First-principles data

Within r²SCAN+rVV10, MgZrSe3 in Fddd, #70 is found to have a mean atomic volume of 24 Å³/atom. GdY3RuI5 in P42/nnm, #134 was studied in r²SCAN, where its mean atomic volume equals 35 Å³/atom. ZnVN2 in Pna21, #33 was studied in r²SCANh, where its mean atomic volume equals 11 Å³/atom. YIrO4 in Pc, #7 was studied in r²SCAN, where its mean atomic volume equals 12 Å³/atom. Within r²SCAN, Li2SiO3 in C2/m, #12 is found to have a mean atomic volume of 7 Å³/atom. Experimentally, Li2SiO3 (Cmc21) has a volume of 9.83 Å³/atom (298 K, diffraction). Be2B2O5 in C2, #5 was studied in r²SCANh, where its mean atomic volume equals 7 Å³/atom. Within r²SCANh, TeSeO4 in Ima2 is found to have a mean atomic volume of 16 Å³/atom. Experimentally, TeSeO4 (P1) has a volume of 15.14 Å³/atom (diffraction). Within r²SCAN+rVV10, CuZnCoFeS4 in P21 is found to have a mean atomic volume of 18 Å³/atom. Within r²SCAN+U+rVV10, SrFeO(BO3) in Pnma, #62 is found to have a mean atomic volume of 12 Å³/atom. Within r²SCAN, post-spinel NaV2O4 is found to have a mean atomic volume of 10 Å³/atom. Experiment gives NaV2O4 (C2/c) a volume of 11.58 Å³/atom (293 K, diffraction). Within r²SCAN+U, Mg2In2O5 in C2/c, #15 (without spin polarization) is found to have a mean atomic volume of 11 Å³/atom. AlHTe in Pnnm, #58 was studied in r²SCAN+rVV10, where its mean atomic volume equals 23 Å³/atom. Within r²SCAN+rVV10, NiAgZnBi2 in P1 is found to have a mean atomic volume of 22 Å³/atom. Within r²SCAN, Ba3Cu2O5 in Cmcm, #63 is found to have a mean atomic volume of 17 Å³/atom. Within r²SCAN, Co3B2 in P21/c, #14 is found to have a mean atomic volume of 8 Å³/atom. Rh2GeS5 in P-1 was studied in r²SCAN+rVV10, where its mean atomic volume equals 19 Å³/atom. In3Sn2As3 in R3m, #160 was studied in r²SCAN+rVV10, where its mean atomic volume equals 30 Å³/atom. Within HSE, K2Bi3Sc2TiOs3O18 in P3, #143 is found to have a mean atomic volume of 13 Å³/atom. Within r²SCAN, Mn2Si3O8 in P-1 is found to have a mean atomic volume of 13 Å³/atom. Within r²SCAN+rVV10, Ag4PtSe3 in P-1, #2 (without spin polarization) is found to have a mean atomic volume of 21 Å³/atom. Within r²SCAN+rVV10, Ta2VBi in P-3m1 is found to have a mean atomic volume of 21 Å³/atom. IrIBr2 in C2/m, #12 (without spin polarization) was studied in r²SCAN+rVV10, where its mean atomic volume equals 28 Å³/atom. MgMn7O12 in Pa-3, #205 was studied in r²SCAN+U, where its mean atomic volume equals 10 Å³/atom. Within r²SCAN+rVV10, LaBiHfO5 in P-4 (no spin) is found to have a mean atomic volume of 15 Å³/atom. Within r²SCAN, LiSc2TaN4 in P21/m, #11 is found to have a mean atomic volume of 11 Å³/atom. WBC in Pnma, #62 was studied in r²SCAN, where its mean atomic volume equals 9 Å³/atom. ScAgSb2 in P4/nmm was studied in r²SCAN+rVV10, where its mean atomic volume equals 22 Å³/atom. Eu3Cu2Se4 in C2/c, #15 was studied in r²SCAN, where its mean atomic volume equals 24 Å³/atom. Bi4O5S in P4/mmm was studied in r²SCAN+rVV10, where its mean atomic volume equals 20 Å³/atom. Within r²SCAN+rVV10, LaGeP2 in P1, #1 is found to have a mean atomic volume of 23 Å³/atom. RbSb in P212121, #19 was studied in r²SCAN+rVV10, where its mean atomic volume equals 42 Å³/atom. Experimentally, RbSb (P212121) has a volume of 42.17 Å³/atom (diffraction). Within r²SCAN, Ba2Ru2ZnSb4 in Cm is found to have a mean atomic volume of 27 Å³/atom.